Relaxed structures from a DFT study of interstitial Pd in MgAl2O4 (Fd-3m)

They can include metastable forms and reference structures, such as a clean host or a free molecule. Learned potentials proposed many of the starting structures, and made any amorphous part.

A periodic cell (Al52Mg26O104Pd, charge +4), relaxed in r2SCAN with forces of up to 0.13 eV/Å left:
183
Lattice="12.1271 4.0424 0 4.0424 0 12.1271 0 -12.1271 4.0424" pbc="T T T"
Al 6.062 2.021 -0.001
Mg 9.115 1.021 1.02
O 1.902 -2.13 1.922
O 9.975 -2.135 1.901
O 4.168 0.13 1.922
O 12.213 0.114 1.923
Al 1.994 -4.043 2.025
Al 8.067 -1.937 1.964
Al 6.063 0.028 2.013
Al 12.126 2.027 2.021
O 3.918 -4.152 2.141
O 6.172 -1.877 2.116
O 10.205 2.17 2.133
O 7.998 -0.099 2.165
Mg 3.046 -1.019 3.012
Mg 11.094 -1.01 3.052
O 6.199 -8.184 3.937
O 3.923 -5.944 3.944
O 11.994 -5.916 3.929
O 2.107 -4.157 3.941
O 10.063 -4.142 3.939
O 7.932 -2.018 3.887
O 6.217 -0.101 3.94
O 12.01 2.152 3.929
Al 2.021 -6.052 4.044
Al 10.164 -6.108 4.044
Al 3.983 -4.059 4.015
Pd 8.031 -3.982 4.038
Al 12.225 -4.023 4.033
Al 6.009 -1.947 4.039
Al 8.075 -8.169 4.062
O 8.195 -6.013 4.147
O 4.171 -2.168 4.127
Al 8.107 0.088 4.068
Al 10.109 2.052 4.053
O 4.168 -10.206 4.154
O 1.917 -7.986 4.189
O 9.968 -7.936 4.164
O 6.069 -3.882 4.185
O 12.229 -2.147 4.158
O 1.952 0.088 4.163
O 9.986 0.136 4.151
O 8.199 1.958 4.155
Mg 1.04 -11.114 5.047
Mg 5.071 -7.046 5.044
Mg 13.133 1.034 5.042
Mg 5.076 1.03 5.055
O 5.982 -10.202 5.95
O 8.199 -7.931 5.932
O 9.986 -6.053 5.949
O 4.167 -3.957 5.912
O 12.059 -3.934 5.939
Mg 9.914 -3.635 5.867
O 8.191 0.135 5.947
O 1.884 -6.197 5.966
O 7.985 -4.135 6.034
O 5.956 -2.127 5.957
Al 2.079 -0.038 6.042
O 9.991 1.934 5.951
Al 4.059 -10.088 6.062
Al 2.059 -8.083 6.09
Al 10.13 -8.081 6.091
Al 8.054 -6.104 6.128
Al 6.001 -4.016 6.12
Al 4.058 -2.025 6.059
Al 12.147 -1.942 6.08
O 3.986 -0.132 6.148
Al 10.101 0.034 6.067
O 2.125 -9.977 6.182
O 3.95 -8.175 6.177
O 12.013 -8.152 6.174
O 6.191 -5.923 6.19
O 2.173 -1.945 6.152
O 10.237 -1.833 6.206
O 12.03 -0.068 6.183
Mg 7.067 -9.075 7.082
Mg 3.02 -5.051 7.065
Mg 7.101 -1.011 7.07
Mg 11.256 -5.22 7.21
O 14.36 3.855 7.914
O 3.953 -9.981 7.974
O 2.123 -8.201 7.974
O 10.227 -8.142 7.975
O 8.001 -5.895 7.971
O 6.215 -4.121 7.973
O 9.988 -3.933 8.038
O 3.976 -1.949 7.96
O 12.026 -1.888 7.986
O 10.227 -0.061 7.997
Al 2.076 -10.125 8.11
Al 4.056 -8.067 8.086
Al 12.166 -8.111 8.108
Al 6.045 -6.055 8.106
Al 10.125 -1.935 8.116
Al 4.104 -0.032 8.063
Al 12.14 0.03 8.091
Al 14.191 1.987 8.069
O 5.97 -7.942 8.194
O 4.153 -6.147 8.189
Al 8.068 -4.015 8.205
O 8.211 -2.139 8.218
O 5.975 0.112 8.209
O 14.049 0.113 8.2
O 12.264 1.946 8.208
O 12.323 -6.242 8.274
Mg 9.089 -7.07 9.124
Mg 5.06 -3.028 9.131
Mg 13.158 -3.011 9.083
Mg 9.093 1.047 9.108
O 4.154 -7.954 9.987
O 12.277 -8 10.044
O 14.072 -6.199 10.046
O 5.954 -6.145 9.992
O 8.241 -3.949 10.026
O 10.033 -2.165 9.983
O 4.142 0.116 10.005
O 12.244 0.122 9.998
O 14.04 1.937 9.997
Al 8.082 -10.075 10.121
Al 6.06 -8.07 10.113
Al 4.039 -6.051 10.109
Al 12.175 -6.118 10.136
Al 10.128 -4.049 10.114
Al 8.101 -2 10.142
Al 6.084 -0.001 10.116
Al 14.153 0.008 10.11
Al 12.146 2.01 10.088
O 6.173 -9.978 10.221
O 7.963 -8.171 10.225
O 10.261 -5.958 10.223
O 12.038 -4.191 10.186
O 3.927 -4.148 10.232
O 6.197 -1.914 10.23
O 14.25 -1.91 10.229
O 8.003 -0.104 10.229
O 10.255 2.172 10.209
Mg 3.065 -9.079 11.109
Mg 11.108 -9.106 11.127
Mg 7.051 -5.04 11.139
Mg 11.117 -0.996 11.103
Mg 15.169 3.023 11.131
O 7.969 -9.98 12.026
O 6.153 -8.192 12.023
O 3.919 -5.959 12.027
O 10.247 -4.159 12.013
Al 12.124 -4.018 12.02
O 7.998 -1.912 12.034
O 6.188 -0.105 12.02
O 14.243 -0.108 12.021
O 12.043 2.138 11.993
Al 6.07 -10.101 12.128
Al 8.056 -8.08 12.128
Al 10.036 -6.078 12.106
Al 4.036 -4.034 12.142
Al 6.071 -2.018 12.142
Al 14.159 -1.995 12.114
Al 8.098 0.003 12.139
O 9.981 -7.974 12.23
O 8.169 -6.168 12.231
O 12.032 -5.941 12.175
O 13.999 -3.946 12.247
O 12.216 -2.161 12.241
O 10.022 0.126 12.236
O 4.14 -10.218 12.252
O 5.942 -3.926 12.251
O 4.15 -2.12 12.252
Mg 13.324 -7.208 13.002
Mg 5.06 -7.059 13.136
Mg 9.109 -3.052 13.159
O 8.168 -7.978 14.042
O 9.935 -6.188 14.016
O 5.945 -10.208 14.054
Al 4.067 -10.125 14.129
Al 10.039 -8.097 14.138
Al 14.207 -4 14.091
Al 8.066 -6.057 14.155
O 12.232 -3.935 14.171
O 3.908 -8.189 14.288
O 12.033 -8.005 14.282
O 6.162 -5.96 14.275
Mg 11.739 -5.868 14.345
O 14.156 -5.935 14.265
Mg 7.079 -9.102 15.17

A periodic cell (Al52Mg26O104Pd, charge -1, atomic moments summing to 0.7 μB), relaxed in r2SCAN with forces of up to 0.12 eV/Å left:
183
Lattice="12.1271 4.0424 0 4.0424 0 12.1271 0 -12.1271 4.0424" pbc="T T T"
Mg 9.063 1.025 1.029
O 1.864 -2.109 1.936
O 4.169 0.085 1.872
Al 2.002 -4.021 2.022
O 9.981 -2.088 1.984
Al 8.078 -2.023 2.029
Al 6.07 -0.022 1.988
O 12.215 0.134 1.951
O 3.917 -4.13 2.085
O 6.165 -1.924 2.118
O 7.965 -0.115 2.147
Al 12.085 2.038 2.055
O 10.169 2.149 2.161
Mg 7.059 -5.047 3.017
Mg 3.042 -1.015 2.994
Mg 11.122 -0.996 3.083
O 3.946 -5.95 3.849
O 6.154 -8.204 3.903
O 2.12 -4.158 3.901
O 6.16 -0.127 3.93
Al 8.057 -8.081 4.04
Al 2.041 -6.096 3.977
O 11.975 -5.957 3.953
O 10.193 -4.142 3.978
Al 4.011 -4.045 4.01
Al 6.036 -2.036 4.028
O 7.952 -1.926 3.951
O 11.975 2.145 3.952
O 4.171 -10.24 4.112
O 1.912 -8.027 4.087
Al 10.075 -6.048 4.079
Al 12.124 -4.049 4.066
O 5.905 -3.946 4.123
O 4.126 -2.139 4.129
Al 8.067 -0.014 4.054
O 1.89 0.056 4.1
Al 10.073 2.034 4.062
O 9.962 -7.953 4.18
O 8.157 -6.17 4.161
O 12.256 -2.139 4.157
O 9.972 0.117 4.172
O 8.163 1.906 4.168
Mg 5.016 -7.078 4.993
Mg 5.043 0.993 5.05
Mg 13.144 1.026 5.021
Mg 0.958 -11.112 5.069
Mg 9.06 -3.043 5.104
O 2.052 -6.243 5.795
O 5.975 -10.25 5.917
O 4.077 -3.95 5.931
O 12.276 -3.944 5.946
O 5.899 -2.158 5.929
Al 4.066 -10.145 6.016
Al 2.068 -8.132 5.987
O 8.153 -7.972 5.957
O 9.952 -6.147 5.993
Al 5.964 -4.076 6.024
Al 2.032 -0.033 6.024
O 8.179 0.102 5.973
O 9.972 1.916 5.972
O 2.166 -10.052 6.112
O 3.991 -8.257 6.111
Al 10.065 -8.059 6.088
Al 8.023 -6.064 6.069
O 7.841 -4.166 6.139
Al 4.012 -2.035 6.053
Al 12.241 -2.026 6.08
O 12.02 -0.081 6.142
Al 10.131 0.005 6.069
O 11.966 -8.185 6.19
O 6.09 -5.982 6.154
O 2.119 -1.907 6.167
O 10.231 -1.915 6.205
O 3.941 -0.134 6.154
Mg 6.941 -0.964 7.021
Mg 7.05 -9.113 7.065
Mg 2.884 -5.079 7.09
Mg 11.093 -4.968 7.152
O 12.813 -1.738 7.8
O 3.983 -10.066 7.912
O 2.238 -8.316 7.851
O 6.022 -4.186 7.947
Al 2.052 -10.175 8.028
Al 4.076 -8.163 8.027
O 10.175 -8.179 7.997
O 7.836 -5.995 7.971
Al 9.792 -1.981 8.045
O 3.938 -1.851 7.966
O 10.236 -0.139 7.979
Al 12.1 -8.07 8.091
Al 5.963 -6.094 8.055
Al 7.865 -4.07 8.056
O 9.639 -4.041 8.1
Al 4.014 0.04 8.066
Al 12.237 -0.015 8.085
Al 14.165 2.077 8.11
O 5.917 -8.004 8.196
O 4.06 -6.213 8.208
O 12.259 -6.181 8.178
O 7.964 -2.118 8.172
O 5.902 0.155 8.194
O 12.252 1.918 8.193
O 14.177 0.261 8.262
Mg 9.058 -7.029 9.09
Mg 13.796 -3.061 9.117
Mg 4.985 -3.007 9.081
Pd 11.575 -3.012 9.065
Mg 9.079 0.985 9.092
O 14.153 -6.297 9.923
O 4.07 -7.978 9.987
O 12.24 -7.964 9.989
O 5.909 -6.198 9.99
O 7.961 -3.94 10.002
O 12.271 0.13 9.997
O 4.097 0.154 9.995
O 14.031 1.981 10.043
Al 8.066 -10.107 10.116
Al 6.022 -8.098 10.105
Al 12.221 -6.037 10.093
Al 9.796 -4.063 10.116
Al 7.873 -1.993 10.119
O 9.647 -2.034 10.085
Al 5.986 0.051 10.119
Al 12.126 2.026 10.099
O 6.145 -9.995 10.218
O 7.948 -8.19 10.206
Al 4.07 -6.02 10.171
O 10.234 -5.909 10.194
O 6.039 -1.863 10.239
O 7.863 -0.066 10.202
Al 14.179 0.069 10.153
O 10.212 2.125 10.186
O 3.973 -4.105 10.279
O 14.358 -1.8 10.338
O 12.738 -4.3 10.371
Mg 11.116 -1.101 11.018
Mg 2.902 -9.087 11.113
Mg 11.13 -9.095 11.108
Mg 6.957 -5.084 11.174
Mg 15.146 3.08 11.156
O 7.951 -9.993 12.021
O 6.152 -8.18 12.006
O 14.247 -8.17 12.005
O 12.018 -5.974 12.034
O 10.237 -4.138 11.963
O 7.863 -1.898 12.041
O 6.117 -0.077 12.026
O 12.005 2.136 12.01
Al 6.02 -10.082 12.13
Al 8.082 -8.081 12.106
Al 10.14 -6.062 12.106
O 3.977 -5.911 12.086
Al 12.22 -4.033 12.11
O 14.272 -0.059 12.077
Al 8.066 -0.008 12.099
Al 10.112 1.993 12.094
O 4.101 -10.177 12.231
O 9.991 -7.975 12.21
O 8.197 -6.162 12.2
Al 4.028 -4.008 12.176
Al 5.991 -1.977 12.167
Al 14.175 -1.98 12.205
O 10.004 0.074 12.19
O 5.915 -3.891 12.269
O 4.106 -2.096 12.285
O 12.263 -2.12 12.257
O 14.149 -3.874 12.382
Mg 9.087 -3.01 13.082
Mg 5.024 -7.107 13.169
Mg 13.137 -7.07 13.158
O 5.9 -10.181 14.029
O 8.189 -7.97 14.005
O 9.994 -6.166 14.007
O 12.234 -3.925 14.044
Al 10.099 -8.085 14.125
Al 8.09 -6.045 14.103
Al 3.994 -10.077 14.158
O 6.171 -5.949 14.215
Al 14.145 -4.011 14.212
O 3.918 -8.187 14.314
O 12.002 -8.189 14.252
O 14.224 -5.935 14.292
Mg 7.092 -9.125 15.121

A periodic cell (Al52Mg26O104Pd, charge +1, atomic moments summing to 1 μB), relaxed in r2SCAN with forces of up to 0.10 eV/Å left:
183
Lattice="12.1271 4.0424 0 4.0424 0 12.1271 0 -12.1271 4.0424" pbc="T T T"
Mg 9.105 1.053 0.998
O 1.905 -2.129 1.912
O 9.975 -2.112 1.883
Al 7.983 -1.915 1.924
O 4.103 0.147 1.879
O 12.225 0.108 1.925
Al 2.007 -4.043 2.033
Al 6.007 0.064 1.997
Al 12.131 2.021 2.03
O 3.914 -4.147 2.143
O 6.092 -1.853 2.069
O 7.921 -0.024 2.069
O 10.224 2.149 2.146
Mg 3.029 -1.001 3.015
Mg 7.09 -5.029 3.059
Mg 11.095 -1.014 3.057
O 6.174 -8.163 3.938
O 3.918 -5.951 3.945
O 12.087 -6.013 3.907
O 2.115 -4.159 3.947
O 7.688 -1.616 3.887
O 6.044 0.022 3.875
O 12.019 2.12 3.946
Al 6.043 -10.074 4.032
Al 8.083 -8.075 4.049
Al 10.157 -6.141 4.023
O 10.394 -4.324 4.021
Al 12.207 -4.083 4.024
Al 5.934 -1.942 4.025
Al 8 0.142 4.022
O 4.125 -10.191 4.139
Al 2.017 -6.058 4.055
Al 4.028 -4.042 4.051
O 5.937 -3.893 4.139
Pd 9.016 -2.927 4.116
O 9.952 0.132 4.142
Al 10.107 2.034 4.053
O 1.915 -7.988 4.193
O 10.024 -7.979 4.191
O 8.234 -6.172 4.167
O 12.237 -2.159 4.168
O 4.096 -2.127 4.16
O 1.952 0.078 4.192
O 8.187 1.986 4.152
Mg 1.056 -11.152 5.057
Mg 5.034 -7.068 5.06
Mg 13.145 1.018 5.07
Mg 5.012 1.056 5.098
O 5.92 -10.161 5.926
O 8.168 0.164 5.948
O 8.224 -7.953 5.972
O 1.888 -6.187 5.98
O 10.029 -6.08 6.005
Al 6.065 -4.014 6.043
O 12.145 -3.953 6.008
O 4.143 -3.938 5.954
Mg 9.91 -3.852 6.02
O 5.916 -2.114 5.951
Al 10.072 0.005 6.048
O 9.992 1.928 5.953
Al 4.021 -10.081 6.055
Al 2.015 -8.085 6.107
Al 10.128 -8.087 6.104
Al 8.049 -6.081 6.077
Al 4.029 -2.031 6.089
Al 12.139 -1.978 6.079
Al 2.042 -0.023 6.101
O 2.099 -9.987 6.208
O 3.909 -8.177 6.189
O 12.036 -8.173 6.208
O 6.165 -5.945 6.166
O 7.98 -4.175 6.211
O 2.133 -1.925 6.202
O 10.23 -1.916 6.211
O 3.937 -0.12 6.197
O 12.002 -0.095 6.172
Mg 7.097 -1.029 7.039
Mg 7.047 -9.065 7.062
Mg 3.022 -5.043 7.083
Mg 11.325 -5.257 7.241
O 3.928 -9.971 7.981
O 2.108 -8.202 8.003
O 10.246 -8.168 7.997
O 7.956 -5.962 7.992
O 6.157 -4.147 7.973
O 3.928 -1.919 7.992
O 12.019 -1.885 7.994
O 10.202 -0.086 7.978
Al 2.073 -10.135 8.139
Al 4.034 -8.069 8.098
Al 12.172 -8.138 8.139
Al 6.043 -6.057 8.086
Al 8.031 -4.053 8.117
O 10.032 -3.967 8.08
Al 10.111 -1.966 8.117
Al 4.06 -0.012 8.09
Al 12.121 0.025 8.093
Al 14.148 2.025 8.107
O 5.941 -7.957 8.199
O 4.137 -6.163 8.201
O 8.206 -2.148 8.199
O 5.975 0.103 8.184
O 14.03 0.117 8.205
O 12.234 1.922 8.211
O 12.34 -6.272 8.317
Mg 9.088 -7.075 9.11
Mg 5.043 -3.034 9.101
Mg 13.137 -3.01 9.112
Mg 9.087 1.038 9.102
O 4.147 -7.958 10.004
O 5.944 -6.155 9.999
O 8.222 -3.954 9.982
O 10.011 -2.161 9.979
O 4.168 0.096 9.989
O 12.225 0.127 10.003
O 14.033 1.921 10.015
Al 8.082 -10.071 10.122
Al 6.06 -8.065 10.116
O 12.263 -8.011 10.052
O 14.081 -6.198 10.052
Al 4.037 -6.047 10.112
Al 10.122 -4.062 10.103
Al 8.085 -2.026 10.104
Al 6.077 -0.012 10.087
Al 14.14 0.015 10.113
Al 12.122 2.037 10.115
O 6.171 -9.967 10.226
O 7.97 -8.17 10.232
Al 12.168 -6.101 10.174
O 10.238 -5.958 10.209
O 12.023 -4.169 10.201
O 3.926 -4.142 10.227
O 6.182 -1.929 10.208
O 14.253 -1.894 10.22
O 7.986 -0.119 10.201
O 10.211 2.162 10.216
Mg 3.057 -9.088 11.132
Mg 11.102 -9.102 11.143
Mg 7.071 -5.048 11.121
Mg 11.085 -0.983 11.102
Mg 15.175 3.029 11.118
O 7.981 -9.969 12.023
O 6.171 -8.177 12.026
O 14.272 -8.202 12.045
O 3.92 -5.946 12.021
O 12.021 -5.943 12.04
O 10.215 -4.148 12.006
O 7.976 -1.918 12
O 6.18 -0.127 11.995
O 14.25 -0.096 12.022
O 12.009 2.161 12.021
Al 6.076 -10.102 12.126
Al 8.08 -8.063 12.14
Al 10.103 -6.053 12.142
Al 4.034 -4.037 12.137
Al 12.117 -4.03 12.11
Al 6.066 -2.029 12.123
Al 14.141 -1.997 12.111
Al 8.074 0.013 12.108
O 4.168 -10.22 12.241
O 9.996 -7.952 12.246
O 8.196 -6.153 12.247
O 5.948 -3.936 12.245
O 14.033 -3.92 12.214
O 12.217 -2.112 12.2
O 9.968 0.147 12.212
O 4.152 -2.127 12.25
Mg 5.054 -7.054 13.132
Mg 13.142 -7.081 13.138
Mg 9.069 -3.048 13.124
O 5.974 -10.22 14.027
O 8.193 -7.95 14.046
O 12.223 -3.905 14.011
Al 4.074 -10.129 14.137
O 9.999 -6.146 14.054
Al 14.174 -4.062 14.074
O 3.942 -8.199 14.245
Al 10.108 -8.056 14.156
Al 8.082 -6.049 14.16
O 14.273 -5.956 14.246
O 12.024 -8.176 14.271
O 6.165 -5.957 14.275
Mg 7.069 -9.079 15.146

A periodic cell (Al52Mg26O104Pd, charge +3, atomic moments summing to 1 μB), relaxed in r2SCAN with forces of up to 0.11 eV/Å left:
183
Lattice="12.1271 4.0424 0 4.0424 0 12.1271 0 -12.1271 4.0424" pbc="T T T"
Mg 9.105 0.989 1.007
O 1.917 -2.137 1.921
O 10 -2.126 1.941
O 4.145 0.118 1.922
O 12.23 0.105 1.91
Al 2.02 -4.056 2.025
Al 8.083 -2.042 2.04
Al 6.071 -0.072 2.011
Al 12.136 2.015 2.02
O 3.929 -4.17 2.138
O 6.167 -1.946 2.13
O 7.978 -0.131 2.127
O 10.204 2.138 2.122
Mg 7.062 -5.053 3.042
Mg 11.128 -1.011 3.049
Mg 3.039 -1.015 3.06
O 3.925 -5.974 3.942
O 2.131 -4.172 3.937
O 10.235 -4.151 3.939
O 7.975 -1.944 3.938
O 6.193 -0.179 3.915
O 12.011 2.126 3.928
O 6.186 -8.206 3.961
Al 8.116 -8.059 4.009
Al 2.026 -6.073 4.043
Al 10.12 -6.052 4.042
O 12.037 -5.948 3.951
Al 4.039 -4.063 4.047
Al 8.108 -0.069 4.032
Al 10.107 2.019 4.012
O 10.024 -7.957 4.133
O 8.211 -6.15 4.136
Al 12.133 -4.044 4.054
Al 6.053 -2.046 4.057
O 9.975 0.132 4.127
O 8.052 1.906 4.149
O 4.178 -10.199 4.17
O 1.922 -7.989 4.183
O 5.945 -3.95 4.171
O 4.142 -2.15 4.174
O 12.25 -2.138 4.162
O 1.889 0.101 4.181
Mg 13.146 1.006 5.034
Mg 1.011 -11.124 5.059
Mg 5.044 -7.082 5.05
Mg 9.092 -3.058 5.05
O 8.263 -7.913 5.887
O 10.017 -6.156 5.946
O 8.199 0.119 5.939
O 9.992 1.925 5.911
Al 4.021 -10.129 6.01
Al 10.14 -8.066 6.034
O 1.913 -6.189 5.991
Al 8.111 -6.038 6.043
O 4.153 -3.961 5.969
O 12.246 -3.929 5.99
O 5.939 -2.149 5.97
Al 12.105 -2 6.035
Al 10.103 0 6.043
O 5.932 -10.218 6.134
Al 1.999 -8.075 6.069
Al 6.059 -4.06 6.071
Al 4.055 -2.07 6.058
O 10.191 -1.898 6.141
O 12.003 -0.086 6.144
Al 8.152 2.011 6.091
Al 14.075 3.975 6.099
O 2.144 -10 6.221
O 3.922 -8.228 6.219
O 12.025 -8.195 6.182
O 6.176 -5.993 6.193
O 7.968 -4.16 6.19
O 2.146 -1.925 6.178
O 3.873 -0.045 6.24
Mg 7.208 -8.949 6.95
Mg 7.066 -1.004 7.05
Mg 3.04 -5.059 7.088
Mg 11.097 -5.046 7.076
O 11.942 -1.844 7.91
O 10.191 -0.08 7.948
O 10.193 -8.207 7.962
O 7.976 -5.975 7.982
O 6.166 -4.18 7.991
O 3.937 -1.926 7.97
Al 1.937 -10.154 8.062
O 3.927 -10.009 8.116
O 2.127 -8.214 8.102
Al 4.044 -8.053 8.057
Al 12.1 -8.113 8.084
Al 6.091 -6.067 8.081
Al 8.081 -4.039 8.094
Al 10.059 -1.992 8.058
Al 12.098 0.027 8.063
Al 14.142 2.002 8.102
O 5.961 -8.087 8.216
O 4.167 -6.215 8.234
O 12.204 -6.187 8.21
O 10.005 -3.918 8.207
O 8.178 -2.127 8.196
Al 4.046 -0.069 8.158
O 5.98 0.089 8.225
O 14.029 0.081 8.208
O 12.238 1.902 8.195
Mg 5.851 -10.515 8.34
Mg 12.995 -2.905 8.953
Mg 9.12 -7.066 9.099
Mg 5.069 -3.032 9.104
Mg 9.11 1.003 9.119
O 4.163 -8.108 10.013
O 12.205 -7.987 10.009
O 5.947 -6.21 10.005
O 13.996 -6.179 10
O 8.191 -3.928 9.999
O 10.006 -2.124 9.989
O 4.154 0.125 10.007
O 12.235 0.088 9.995
O 14.04 1.898 10.005
Al 12.057 -6.096 10.125
Al 4.068 -6.005 10.132
Al 10.094 -4.019 10.107
Al 8.079 -2.017 10.111
Al 6.077 -0.011 10.129
Al 14.129 0.004 10.107
Al 12.132 2.023 10.112
Pd 4.042 -10.182 10.188
O 6.213 -9.992 10.219
O 8.008 -8.201 10.224
Al 6.15 -8.054 10.155
O 10.214 -5.921 10.214
O 3.91 -4.164 10.201
O 12.153 -4.154 10.224
O 14.278 -2.086 10.215
O 6.169 -1.909 10.233
O 7.986 -0.103 10.236
O 10.229 2.131 10.226
Mg 14.361 -4.291 10.505
Mg 11.098 -9.118 11.133
Mg 7.083 -5.047 11.129
Mg 11.105 -1.006 11.14
Mg 15.162 3.027 11.121
O 8.005 -10.004 12.022
O 6.202 -8.217 12.024
O 14.238 -8.224 12.044
O 3.938 -5.96 12.007
O 12.002 -5.949 12.018
O 10.227 -4.138 12
O 7.986 -1.911 12.023
O 6.183 -0.102 12.031
O 14.251 -0.141 11.991
O 12.022 2.134 12.039
Al 10.099 -6.059 12.146
Al 4.047 -4.038 12.141
Al 6.071 -2.025 12.143
Al 8.087 -0.013 12.132
Al 10.129 2.028 12.12
O 4.219 -10.277 12.171
Al 6.143 -10.136 12.191
Al 8.115 -8.081 12.152
O 10.004 -7.973 12.239
O 8.198 -6.178 12.237
Al 12.099 -4.035 12.194
O 5.949 -3.938 12.234
O 4.151 -2.137 12.238
Al 14.14 -2.008 12.196
O 14.017 -3.912 12.298
O 12.229 -2.128 12.256
O 10.005 0.14 12.271
Mg 5.048 -7.098 13.132
Mg 13.15 -7.049 13.138
Mg 9.081 -3.053 13.142
O 5.948 -10.213 14.047
O 8.207 -7.987 14.045
O 9.993 -6.174 14.045
O 12.233 -3.938 14.065
Al 4.039 -10.092 14.189
Al 10.118 -8.08 14.156
Al 8.079 -6.072 14.157
Al 14.163 -4.049 14.163
O 3.951 -8.206 14.27
O 12.025 -8.192 14.257
O 6.17 -5.973 14.258
O 14.284 -5.953 14.262
Mg 7.077 -9.086 15.165

A periodic cell (Al52Mg26O104Pd, charge +2, atomic moments summing to 1.9 μB), relaxed in r2SCAN with forces of up to 0.11 eV/Å left:
183
Lattice="12.1271 4.0424 0 4.0424 0 12.1271 0 -12.1271 4.0424" pbc="T T T"
Mg 9.104 1.038 1.002
O 1.903 -2.131 1.913
O 9.98 -2.128 1.892
O 4.143 0.132 1.899
O 12.218 0.107 1.917
Al 2.002 -4.046 2.023
Al 8.061 -1.938 1.973
Al 6.052 0.029 2.008
Al 12.128 2.018 2.023
O 3.907 -4.16 2.127
O 6.154 -1.878 2.097
O 7.969 -0.066 2.11
O 10.217 2.149 2.135
Mg 3.036 -1.011 3.01
Mg 11.086 -1.017 3.047
O 6.176 -8.184 3.928
O 3.903 -5.963 3.932
O 12.016 -5.963 3.907
O 2.114 -4.162 3.933
O 10.219 -4.174 3.924
O 7.92 -1.861 3.87
O 6.16 -0.076 3.914
O 12.012 2.136 3.933
Al 6.052 -10.092 4.036
Al 2.008 -6.06 4.042
Al 10.162 -6.119 4.041
Al 4.026 -4.052 4.026
Pd 8.005 -3.957 4.039
Al 12.157 -4.037 4.013
Al 6.003 -1.962 4.029
Al 8.084 0.02 4.047
Al 10.098 2.025 4.046
O 4.145 -10.204 4.141
Al 8.077 -8.113 4.071
O 4.129 -2.13 4.144
O 8.191 1.93 4.149
O 1.882 -7.991 4.176
O 10.004 -7.971 4.175
O 8.217 -6.174 4.158
O 5.91 -3.888 4.192
O 12.225 -2.139 4.157
O 1.935 0.092 4.16
O 9.989 0.128 4.151
Mg 1.027 -11.13 5.041
Mg 5.054 -7.049 5.038
Mg 5.051 1.023 5.048
Mg 13.14 1.017 5.04
Mg 9.843 -3.622 5.793
O 5.948 -10.191 5.937
O 8.188 0.125 5.95
O 8.209 -7.964 5.968
O 1.88 -6.196 5.968
O 9.997 -6.081 5.959
O 4.123 -3.945 5.952
O 12.086 -3.931 5.952
O 5.94 -2.126 5.959
Al 2.062 -0.037 6.044
O 9.985 1.926 5.95
Al 4.035 -10.09 6.051
Al 2.014 -8.089 6.077
Al 10.125 -8.092 6.087
Al 8.05 -6.109 6.124
Al 5.991 -4.029 6.096
Al 4.041 -2.03 6.055
Al 12.144 -1.954 6.078
Al 10.092 0.023 6.059
O 2.102 -9.986 6.181
O 3.92 -8.181 6.166
O 12.019 -8.17 6.185
O 6.173 -5.946 6.186
O 7.982 -4.172 6.2
O 2.146 -1.936 6.16
O 10.24 -1.846 6.211
O 3.964 -0.126 6.155
O 12.025 -0.073 6.186
Mg 7.06 -9.096 7.082
Mg 3.008 -5.057 7.077
Mg 7.097 -1.029 7.055
Mg 11.236 -5.195 7.201
O 14.335 3.868 7.924
O 3.93 -9.984 7.968
O 2.101 -8.205 7.974
O 10.228 -8.17 7.981
O 7.974 -5.951 7.997
O 6.171 -4.151 7.985
O 3.956 -1.94 7.966
O 12.026 -1.885 7.992
O 10.219 -0.072 7.994
Al 2.054 -10.125 8.108
Al 4.034 -8.073 8.076
Al 12.152 -8.119 8.112
Al 6.043 -6.066 8.099
Al 8.055 -4.037 8.133
O 10.004 -3.933 8.074
Al 10.118 -1.957 8.117
Al 4.09 -0.036 8.06
Al 12.128 0.031 8.095
Al 14.178 1.993 8.068
O 5.945 -7.965 8.19
O 4.138 -6.165 8.191
O 8.207 -2.137 8.21
O 5.972 0.1 8.193
O 14.035 0.115 8.204
O 12.253 1.949 8.207
O 12.301 -6.239 8.27
Mg 9.085 -7.09 9.116
Mg 5.052 -3.033 9.111
Mg 13.141 -3.02 9.101
Mg 9.083 1.035 9.101
O 4.139 -7.963 9.982
O 12.265 -7.999 10.042
O 5.939 -6.166 9.995
O 14.06 -6.201 10.04
O 8.225 -3.953 9.993
O 10.021 -2.159 9.988
O 4.144 0.102 9.988
O 12.235 0.134 10.001
O 14.035 1.942 9.993
Al 8.071 -10.101 10.103
Al 6.047 -8.084 10.102
Al 4.031 -6.052 10.104
Al 12.161 -6.107 10.148
Al 10.117 -4.054 10.102
Al 8.092 -2.02 10.119
Al 6.075 -0.011 10.101
Al 14.145 0.015 10.111
Al 12.134 2.035 10.095
O 6.16 -9.991 10.214
O 7.953 -8.193 10.215
O 10.247 -5.968 10.21
O 12.029 -4.191 10.206
O 3.923 -4.143 10.222
O 6.186 -1.922 10.22
O 14.248 -1.898 10.215
O 7.99 -0.114 10.217
O 10.234 2.163 10.202
Mg 3.056 -9.089 11.109
Mg 11.101 -9.108 11.121
Mg 7.052 -5.044 11.113
Mg 11.106 -0.988 11.105
Mg 15.173 3.022 11.125
O 7.961 -9.992 12.014
O 6.146 -8.202 12.011
O 3.919 -5.952 12.015
O 10.221 -4.165 12.001
O 7.988 -1.921 12.02
O 6.179 -0.117 12.008
O 14.248 -0.097 12.016
O 12.029 2.162 11.993
Al 6.063 -10.113 12.119
Al 8.048 -8.09 12.118
Al 10.035 -6.078 12.096
O 12.009 -5.96 12.142
Al 4.035 -4.039 12.133
Al 12.121 -4.008 12.077
Al 6.069 -2.028 12.133
Al 14.149 -1.998 12.109
Al 8.087 0.001 12.123
O 4.14 -10.234 12.239
O 9.967 -7.982 12.22
O 8.156 -6.179 12.218
O 5.942 -3.934 12.24
O 14.032 -3.928 12.212
O 4.151 -2.128 12.246
O 12.227 -2.124 12.216
O 9.996 0.137 12.222
Mg 13.276 -7.194 13.011
Mg 5.049 -7.065 13.122
Mg 9.102 -3.059 13.153
O 5.95 -10.225 14.035
O 8.155 -7.985 14.03
O 9.927 -6.2 14.002
O 12.25 -3.935 14.005
Al 4.06 -10.13 14.124
Al 10.035 -8.101 14.133
Al 8.056 -6.06 14.15
Al 14.192 -4.006 14.086
O 3.922 -8.211 14.242
O 14.167 -5.954 14.249
O 12.014 -8.043 14.261
O 6.149 -5.964 14.264
Mg 11.705 -5.799 14.417
Mg 7.051 -9.097 15.162
